Simulation summary

- SnNbMn2 in Fm-3m: r²SCAN formation energy -0.12 eV per atom
- Co4Fe3 in R3: r²SCAN density 8.51 g/cm³, energy above competing phases 208 meV/atom, cohesive energy 4.68 eV/atom, states at Fermi level 0.76 per eV per atom
- BiLi5O in P4/nmm: r²SCAN density 3.70 g/cm³, energy above competing phases 325 meV/atom, cohesive energy 2.74 eV/atom, states at Fermi level 0.18 per eV per atom
- MoY2O6 in P-421m: r2SCAN+rVV10 volume 12.9 Å³ per atom [expt.: MoY2O6 (C2/c): volume = 12.70 Å³/atom (diffraction)]